Calculated properties

| Compound | Space group | System | observed | Functional | Remark | Result |
|---|---|---|---|---|---|---|
| GeSSe | - | sheet | - | HSEsol | - | calculated E_gap 0.55 eV |
| CrWN2 | P-3m1 | - | - | MACE-MPA-0 (machine-learned potential) | - | volume per atom 9.2 Å³ per atom |
| Ti₅FeSn₂ | Amm2, no. 38 | at 15 gigapascals | - | DFT (PBEsol) | - | magnetic moment per atom 0.09 μB/atom |
| Pt₅InAs | P4/mmm, no. 123 | in the unit cell of Pt₅InSi | - | DFT (PBE) | - | nearest-neighbor distance averaged over all atoms 2.603 Å; avg. NN distance at the As site (8 neighbors) 2.514 Å |
| Hg3V5O14 | P31m | - | - | DFT (r2SCAN) | - | magnetic moment per atom 0.12 μB/atom |
| SiO₂ | P6₂22, no. 180 | - | a = 5.01, c = 5.47 Å (high quartz (hexagonal), high-temperature form), density = 2.533 g/cm³ (β-quartz) | DFT (PBEsol) | - | lattice parameter a 5.080 Å; c 5.559 Å; volumetric mass density 2.409 g/cm^3; nearest-neighbor distance averaged over all atoms 1.615 Å; smallest first-neighbour distance of oxygen 1.615 Å; longest center-to-vertex distance in the O coordination polyhedron 1.615 Å |
| FeCo7 | P-6m2 | -0.8% biaxial strain in the (0001) plane | - | DFT (PBEsol) | - | magnetic moment per atom 1.66 μB/atom |
| Ti4MoN5 | R-3m | -1% biaxial strain in the (0001) plane | - | PET-OMat-S (machine-learned potential) | - | total energy per atom referenced to zero strain 2.406 meV/atom; ⟨σ∥⟩ (tension positive) -4.030 GPa |
| zinc-blende AlP | - | (111) biaxial strain, ε∥ = +1.6%, ε⊥ = 0 | - | DFT (PBE) | - | nearest-neighbor distance averaged over all atoms 2.397 Å; smallest first-neighbour distance of aluminum 2.397 Å; longest center-to-vertex distance in the Al coordination polyhedron 2.413 Å |
| Nb4C3Si | P63/mmc | -2% uniaxial strain along [0001] | - | DFT (r2SCAN) | - | lattice parameter a 3.213 Å; c 22.32 Å; volumetric mass density 7.252 g/cm^3; nearest-neighbor distance averaged over all atoms 2.267 Å; smallest first-neighbour distance of carbon 2.193 Å; longest center-to-vertex distance in the C coordination polyhedron 2.264 Å |
| LiScN₂I₂ | P2₁/c, no. 14 | - | - | DFT (PBEsol) | - | formation energy per atom -0.87 eV per atom |
| Pt₃Ni₄ | Cm, no. 8 | treated as non-magnetic | - | LDA (VWN) | doubtful | near-Fermi-level density of states (DOS, window half-width ≈ 0.4 eV) 1.887 states/eV per atom |
| WReO₆ | Cmmm, no. 65 | - | - | PET-OMAD-S (machine-learned potential) | - | arithmetic mean of the Voigt and Reuss shear moduli 112.4 GPa; polycrystalline Young's modulus (Hill) 279.8 GPa; VRH Poisson's ratio 0.245; longitudinal sound velocity vl (polycrystalline) 7.124 km/s; speed of sound (shear waves, polycrystal) 4.142 km/s; elastic Debye temperature θD 557.7 K |
| Co₂NiSi₆ | I4/mmm, no. 139 | under biaxial strain of +1% in the (100) plane | - | GFN1-xTB (tight binding) | - | total energy per atom referenced to zero strain 1.350 meV/atom; ⟨σ∥⟩ (tension positive) 1.535 GPa |
| NaLiCrO₄ | Cmcm, no. 63 | applied [001]–[100] shear of +6.75% | - | DFT (PBE) | - | calculated smallest valence-to-conduction band gap at the same k-point 2.691 eV |
| cubic PbTiO₃ | Pm3̄m, no. 221 | - | PbTiO3 (phase not stated): Poisson's ratio = 0.2 (approximate, ceramic with PbTiO3 main phase); PbTiO3 (P4mm): Debye temperature = 337 K (polycrystal, calorimetric, specific heat) | DFT (r2SCAN) | - | VRH Poisson's ratio 0.271; longitudinal sound velocity vl (polycrystalline) 6.398 km/s; speed of sound (shear waves, polycrystal) 3.587 km/s; elastic Debye temperature θD 517.4 K |
| BaSr₂V₆O₁₈ | C222, no. 21 | - | - | PBE+U | - | formation energy per atom -2.69 eV per atom |
| CuAuReCl₆ | R3, no. 146 | - | - | rev-vdW-DF2 | - | volume per atom 22.3 Å³ per atom |
| GaAlN₂ | P3m1, no. 156 | - | - | DFT (PBE) | - | lattice parameter a 3.173 Å; c 20.54 Å; volumetric mass density 4.625 g/cm^3; nearest-neighbor distance averaged over all atoms 1.926 Å; smallest first-neighbour distance of aluminum 1.908 Å; longest center-to-vertex distance in the Al coordination polyhedron 1.924 Å |
| Zn₂SeTe | R3m, no. 160 | under biaxial strain of +1.2% in the (0001) plane | - | DFT (PBEsol) | - | lattice parameter a 4.191 Å; c 80.39 Å; volumetric mass density 5.498 g/cm^3; nearest-neighbor distance averaged over all atoms 2.508 Å; smallest first-neighbour distance of tellurium 2.595 Å; longest center-to-vertex distance in the Te coordination polyhedron 2.630 Å |
| Zr₃N₂O₃ | Cmc2₁, no. 36 | under biaxial strain of +0.75% in the (001) plane | - | DFT (PBEsol) | - | volume per atom 14.3 Å³ per atom |
| PtIrGeSi | Pmn2₁, no. 31 | ε = +2% along [010], all other strain components zero | - | r²SCAN+rVV10 | - | near-Fermi-level density of states (DOS, window half-width ≈ 0.2 eV) 0.147 states/eV per atom |
| GaN | P63/mmc | - | GaN (P63mc): density = 6.1 g/cm³ (298 K) | DFT (PBE) | - | volumetric mass density 6.974 g/cm^3; nearest-neighbor distance averaged over all atoms 2.153 Å; lattice parameter a 3.006 Å; c 5.097 Å; minimum distance from Ga to any other atom 2.153 Å |
| Ba₂SnTiO₆ | P4/mmm, no. 123 | - | - | PBE0 | - | calculated E_gap 4.09 eV |
| W2MoO9 | P-3m1 | +3.6% biaxial strain in the (0001) plane, other dimensions held | - | DFT (PBE) | - | nearest-neighbor distance averaged over all atoms 1.959 Å; smallest first-neighbour distance of tungsten 1.961 Å; longest center-to-vertex distance in the W coordination polyhedron 1.962 Å |
| AuScCl₄ | C2/m, no. 12 | at 3 gigapascals | - | DFT (PBE) | - | calculated smallest valence-to-conduction band gap at the same k-point 0.920 eV |
| TlYS2 | R-3m | - | - | PBE0@PBE | - | calculated smallest valence-to-conduction band gap at the same k-point 4.042 eV |
| Ta₃AlC₂ MAX phase | - | - | - | MACE-MPA-0 (machine-learned potential) | - | formation energy per atom -0.61 eV per atom |
| AgInAsI | R3m, no. 160 | - | - | SevenNet-l3i5 (machine-learned potential) | - | volume per atom 32.7 Å³ per atom |
| InSb | - | - | formation enthalpy = -30.5 kJ/mol (298.15 K) | PET-OMat-S (machine-learned potential) | - | formation energy per atom -0.11 eV per atom |
| GaBP2 | P3m1 | +1.6% biaxial strain in the (0001) plane | - | DFT (PBEsol) | - | volume per atom 16.0 Å³ per atom |
| CuCr2Se4 | Fd-3m | - | ordered moment = 2.8079 μB (spinel, for Cr, 4.2 K, B site) | hybrid DFT (HSE06) | - | maximum local spin moment 3.161 μB |